Simulation summary

Compound & Symmetry & Theory & Result & expt. \\
\hline
SbAsS$_{3}$ & Cmc2$_{1}$ & rev-vdW-DF2 & mass density 4.05 g/cm³; energy above the convex hull of competing phases 93 meV/atom & SbAsS3 (getchellite, P21/c): density 4.01 g/cm³ (X-ray density from cell) \\
ThCoGe$_{3}$ & I4mm & r2SCAN meta-GGA & bulk modulus K 116 GPa & - \\
Cs4BaSr3As4O12 & R3 & r2SCAN meta-GGA & mean atomic volume 23.1 Å3/atom & - \\
Be4Ti5B8O26 & I-4 & r2SCAN+U & magnetization M 0.00 μB per atom & - \\
Al2S3 & Pnma & r2SCAN meta-GGA & LTC in the direction of easiest heat flow at 300 K from the phonon Boltzmann equation at the r2SCAN level 15.11 W/(m·K) & - \\
OsSi & F-43m & HSE06+D3 & mean atomic volume 18.1 Å3/atom & OsSi (P213): volume 13.22 Å³/atom (diffraction) \\
Fe$_{7}$Ga$_{4}$Al$_{20}$ & Pm$\bar{3}$ & r2SCAN meta-GGA & mean atomic volume 13.9 Å3/atom & - \\
LiNbMoO$_{6}$ & Pbcn & r2SCANh & theoretical E$_{g}$ (direct) 4.05 eV; theoretical band-gap energy (incl. SOC) 3.95 eV; mass density 4.74 g/cm³; energy above the convex hull of competing phases 10 meV/atom & - \\